Computed values

Within PBEsol, hexagonal GaNi6Mn (P-6m2) is found to have an elastic stiffness constant C13 of 122.3 GPa, an elastic stiffness constant C33 of 369.5 GPa, an elastic stiffness constant C44 of 64.26 GPa, an ω_max(Γ) of the simulation cell of 302.1 cm-1, a maximum local spin moment of 3.049 Bohr magnetons and a polycrystalline Poisson's ratio ν (Hill average) of 0.322.
orthorhombic TaYN2O (Ima2) was studied in HSE06, where its computed E_gap equals 1.7 eV. In the lab, TaYN2O (alloy, Pnma) shows a band gap of 2.1 eV (diffuse reflectance).
Boron on the nitrogen site (BN) in hexagonal Mo2ZrN3 (P63/mcm) (with 16.7% boron) was studied in OFR2, where its DOS near E_F (about ±0.4 eV) equals 0.352 states/eV per atom.
Within HSE06+D3(BJ), a neutral copper interstitial (Cu_i) in monoclinic VB2F8 (C2/m) (33-atom cell, μ_i = μ_i(pure element)) (remark: doubtful: it includes the strain energy of another functional's geometry) is found to have a ΔE_f of 3.8 eV.
Bismuth on the germanium site (BiGe) in chalcopyrite CdGeP2 (I-42d) (1 in every 10 substituted) was studied in HSE06, where its lattice parameter along the a axis equals 5.788 Å, its lattice constant c equals 11.01 Å, its mean distance between the dopant and its 4 nearest neighbours equals 2.659 Å and its ΔV_atom/V_atom equals 2.497 %.
Within r2SCAN+D3(BJ), phosphorus on the sulfur site (PS) (next to 2 Sc and 1 Ta) in monoclinic TaScS4 (P2/m) (1 in every 16 substituted) is found to have a lattice parameter along the a axis of 5.666 Å, a length of lattice vector b of 3.536 Å, a lattice constant c of 6.224 Å, a mean distance between the dopant and its 3 nearest neighbours of 2.534 Å and a ΔV_atom/V_atom of -1.319 %.
A neutral titanium-on-ruthenium antisite defect (TiRu) (next to 3 Ta and 5 Ti) in monoclinic Cu2Ru3TaTi4 (Cm) (30-atom simulation cell) was studied in PBEsol, where its DOS near E_F (about ±0.4 eV) equals 0.791 states/eV per atom.
Within PBEsol, the orthorhombic Ga2InSb3 (110) surface (C2221) (12.0 Å thick film) is found to have a surface energy σ of 0.5 J m-2.
Tin on the aluminum site (SnAl) in hexagonal Al2Pt3La (P6/mmm) (1 in every 12 substituted) was studied in PET-OMAD-S (machine-learned potential), where its substitution energy equals 1.1 eV.
Scandium on the platinum site (ScPt) in 1T-PtS2 (1 in every 9 substituted) was studied in r2SCAN+rVV10, where its substitution energy equals -2.8 eV.
Within LDA, orthorhombic SnAu4SiSb2 (Imma) (remark: doubtful: it includes the strain energy of another functional's geometry) is found to have an E_form of 0.0 eV per atom.
hexagonal Ga3Pt2Sc3 (P-62m) was studied in r2SCAN, where its DOS near E_F (about ±0.2 eV) equals 0.528 states/eV per atom.
Within r2SCAN+D3(BJ), orthorhombic InZnPO (Pmc21) is found to have a DOS near E_F (about ±0.4 eV) of 0.076 states/eV per atom.
C substituting for N (site 4 of 8) in NbMo3N4 (P3m1) (12.5% C) was studied in r2SCAN+D3(BJ)-ATM+SOC, where its DOS near E_F (about ±0.4 eV) equals 0.400 states/eV per atom.
Within LAK, P substituting for Si (next to 1 Si and 3 Sn) in Si2GeSn (R-3m) (1 in 16) is found to have a DOS near E_F (about ±0.4 eV) of 0.185 states/eV per atom.
Copper on the gold site (CuAu) in orthorhombic Ag2Au (Fddd) (1 in every 8 substituted) was studied in HSE06, where its DOS near E_F (about ±0.4 eV) equals 0.242 states/eV per atom.